compound	symmetry	case	method	volume [Å³/atom]	experiment
rhombohedral MgSc2HfO6	R-3	-	r2SCAN	12.0	-
hexagonal SrPt3In2	P6/mmm	-	mBEEF	20.4	-
hexagonal Hf2SiN	P63/mmc	-	PBEsol	14.5	-
K2NiF4-type dicalcium silicate	I4/mmm	-1% isotropic strain within the (100) plane	r2SCAN	10.4	unstrained Ca2SiO4 (P21/c): volume = 12.32 Å³/atom (diffraction)
orthorhombic B4P3Sb	Amm2	-	PET-MAD-S 1.6+D3(BJ) (machine-learned potential)	13.0	-
cubic ordered Mg0.75Hg0.25Se	P-43m	+0.8% isotropic strain within the (111) plane	PET-MAD-S 1.6 (machine-learned potential)	27.4	-
orthorhombic TiCoZn	Cmcm	-	HSE06	13.2	-
rhombohedral InGa4N2As3	R3m	-	r²SCAN+D3(BJ)	18.7	-
Al4P2AsSb	R3m	at 2 GPa	PBEsol	22.5	-
Sn3S4Se2	Cm	-	vdW-DF3-opt2	24.0	-
orthorhombic ordered Sn0.75Ge0.25O2	Immm	-	r²SCAN0	11.1	-
monoclinic ordered Sn0.25Ge0.75S0.5Se1.5	Pm	-	HSE06+D3(BJ)	21.7	-
tetragonal Ta3W2Ti	P4/mmm	-	PBEsol	16.7	-
orthorhombic NbPt2	Immm	+1% [010] uniaxial strain	HSE06	15.7	unstrained NbPt2 (Immm): volume = 15.60 Å³/atom (diffraction)
tetragonal ordered MgS0.4Te0.6	I-4m2	-	BLYP	30.4	-
orthorhombic MgCuTe2	Amm2	-	HSE06	25.4	-
Bi2O2Te	I4/mmm	-	OFR2	19.9	-
orthorhombic ZrRh	Cmcm	-	PBEsol	17.6	ZrRh (Pm-3m): volume = 17.24 Å³/atom (diffraction)
monoclinic Zn5Ag3Al4	Cm	-	r2SCAN	15.7	-
hexagonal ordered Ge0.5Si0.5C	P-6m2	at a pressure of 6 GPa	rev-vdW-DF2	13.1	-
tetragonal In6P2As3Sb	P-4m2	-	r²SCAN+D3(BJ)-ATM+SOC	28.2	-
orthorhombic ScHf4Ti	Amm2	+2.4% isotropic strain within the (100) plane	MS2	21.8	-
tetragonal Y3ScIr4	P4/mmm	-	r2SCAN	19.0	-
tetragonal Au3Sb	I4/mmm	-	MS-PBEl	18.9	-
cubic cesium lead chloride	-	-	PBEsol+SOC	35.3	volume = 35.22 Å³/atom (diffraction)
triclinic MgGaAlSe3Te	P1	-	r2SCAN	27.4	-
monoclinic ZrSe2I2	C2/m	+1% isotropic strain within the (001) plane	r²SCAN+D3(BJ)	33.2	-
monoclinic CoIr3Ge4	Pm	-	PBEsol	14.8	-
monoclinic chromium tetrafluoride	P21/c	-	r²SCAN+rVV10	11.5	CrF4 (C2/c): volume = 12.42 Å³/atom (diffraction)
TiSe2	Pbcn	-	PBEsol	21.0	TiSe2 (P-3m1): volume = 21.80 Å³/atom (diffraction)
TeO3	R-3c	-1% biaxial strain in the (0001) plane	HSE06	11.3	unstrained TeO3 (R-3c): volume = 11.27 Å³/atom (diffraction)
Pd3Hf	Pm-3m	-	PET-OMAD-S (machine-learned potential)	15.5	Pd3Hf (P63/mmc): volume = 15.57 Å³/atom (diffraction)